Simulation summary

CsScS2 (cesium scandium sulfide) (space group P63/mmc), at a pressure of 1.5 GPa by DFT-r2SCAN => volume 25.2 Å³ per atom
AgZnSO4F (space group C2/c) by PBEsol+D3 => volume 11.7 Å³ per atom
SnAs2S2Te2 (space group R3m) by rVV10 => volume 26.3 Å³ per atom
Hf-W-Al compound Hf3WAl2 (space group P-3m1) by DFT-r2SCAN => volume 18.5 Å³ per atom
TaTiWMo (space group F-43m) by AM05 => volume 15.9 Å³ per atom
Ge3Si2C3 (space group Fmm2) by DFT-HSE06 => volume 13.3 Å³ per atom
TaNb3RuN5 (space group P3m1) by PET-OMat-S (machine-learned potential) => volume 11.0 Å³ per atom
Ca4Pt2FeNiN2 (space group I4/mmm), (001) biaxial strain, ε = +0.8% by MACE-MPA-0 (machine-learned potential) => volume 17.8 Å³ per atom
Rb3SbF6 (space group R3) by optB86b-vdW => volume 20.6 Å³ per atom
MgPb2SnS4 (magnesium lead tin sulfide) (space group P2/m) by DFT (LDA) => volume 22.6 Å³ per atom
CoPdAgIn (space group Pmmm) by rMS-RPBEl => volume 16.1 Å³ per atom
Cd4MgZnSe5Te (space group Cm), -1% biaxial strain in the (001) plane by DFT-r2SCAN => volume 28.2 Å³ per atom
SnNb2O6 (space group C2/c), -3% biaxial strain in the (001) plane by CHGNet 0.3.0 (machine-learned potential) => volume 13.3 Å³ per atom [measured: unstrained SnNb2O6 (C2/c): volume 12.87 Å³/atom (diffraction)]
Co-Cu-Sn compound CoCuSn8 (space group C222) by DFT-PBEsol => volume 22.5 Å³ per atom
Co-Ni-Ga compound CoNi2Ga (space group P4/mmm) by DFT-HSE06 (remark: doubtful) => volume 11.7 Å³ per atom
CuIn2AsS2 (space group I-4m2) by DFT (LDA) => volume 22.5 Å³ per atom